When Mg4ZrGeO8 (#12) is calculated with SevenNet-l3i5 (machine-learned potential), the mean atomic volume is 11.5 Å^3/atom.

When CrMoO6 (#123) is calculated with SevenNet-0 (machine-learned potential), the wavenumber of the lowest-lying optical phonon at the Brillouin zone centre (negative if imaginary) is -477.1 1/cm.

We ran r2SCAN+rVV10 on PbGe5C2 (P3m1) and found that its mean atomic volume is 20.2 Å^3/atom.

When Hf2MoWSi8 (C222) (on the lattice of Ti2MoWSi8) is calculated with PW91, the mean density of states in a window of roughly ±0.4 eV centred on EF is 0.298 states/eV per atom.

When GeBiSbS4 (#119) is calculated with PW91 (remark: doubtful: it includes the strain energy of another functional's geometry), the heat of formation is -0.20 eV atom⁻¹.

We ran r2SCAN+rVV10 on Li2H2OS (#6) (remark: doubtful) and found that its hole effective mass mh* harmonically averaged over directions is 0.752 m₀.

When CdBeSSe (#160) is calculated with GGA-PBEsol, the hole effective mass mh* harmonically averaged over directions is 0.330 m₀.

We ran DFT-LDA on Mg4SSeTe2 (#111) and found that its me* is 0.19 m₀.

We ran WC on Pt2AuAg (C2/m) (+1.12% shear strain between [100] and [010]) and found that its mean density of states in a window of roughly ±0.2 eV centred on EF is 0.478 states/eV per atom.

We ran r²SCAN on La2FeCoSi2 (#115) ((100) in-plane biaxial strain of -1.5%, no out-of-plane cell relaxation) and found that its mean density of states in a window of roughly ±0.2 eV centred on EF is 0.484 states/eV per atom.

Experiment gives unstrained LaBi2O4Cl (P21/c) a band gap of 2.79 eV (powder, optical absorption edge). We ran PBE0@PBE on LaBi2O4Cl (#123) (+1.5% [110]/[001] shear strain) and found that its calculated lowest direct band-gap energy E_dir is 3.419 eV.

When cupric chloride (#225) is calculated with DFT-LDA, the mean density of states in a window of roughly ±0.2 eV centred on EF is 1.500 states/eV per atom and the average Fermi velocity is 1.814 10⁵ m/s.

We ran PET-OMat-S (machine-learned potential) on WMoRuCo (Pmmm) (remark: without LO-TO splitting) and found that its top zone-centre optical mode is 232 1/cm.

We ran GGA-PBE on HfTiSi2O8 (#119) and found that its D_calc is 5.409 g/cm3, its average nearest-neighbor distance ⟨dNN⟩ is 1.710 Å, its lattice parameter a is 6.501 Å, its c is 5.964 Å and its mean distance between the titanium site and the 8 closest atoms is 2.138 Å.

We ran GGA-PBE on Y3Cr6Si2 (#121) and found that its net spin moment is 0.00 Bohr magnetons per atom.

We ran GGA-PBE on K2CuAs (#63) (-1.5% biaxial strain parallel to (001)) and found that its calculated band gap is 1.08 eV.

When a 2D form of ordered W0.5Mo0.5Se2 (+0.5% in-plane biaxial strain) is calculated with PBE+SOC, the me* is 0.46 m₀.

We ran GGA-PBEsol on YScAlN3 (#44) and found that its hole effective mass mh* harmonically averaged over directions is 0.413 m₀.

When BaLaZn2Ge2 (#187) is calculated with LAK, the calculated band gap is 0.00 eV.

We ran MS2 on Cd2BeS2Se (#156) and found that its calculated lowest direct band-gap energy E_dir is 1.244 eV.

When a sheet of BN (+1.5% biaxial strain in its plane) is calculated with MACE-MPA-0 (machine-learned potential), the wavenumber of the lowest-lying optical phonon at the Brillouin zone centre (negative if imaginary) is 541.2 1/cm.

We ran GGA-PBEsol on TeN2 (#194) (at the lattice parameters of WN2) and found that its calculated band gap is 0.00 eV.

We ran MACE-MPA-0 (machine-learned potential) on MgCdZn2Te4 (#115) (remark: without LO-TO splitting) and found that its top zone-centre optical mode is 258 1/cm.

When MoReS2Se2 (#156) is calculated with LDA (VWN), the mean density of states in a window of roughly ±0.2 eV centred on EF is 0.468 states/eV per atom.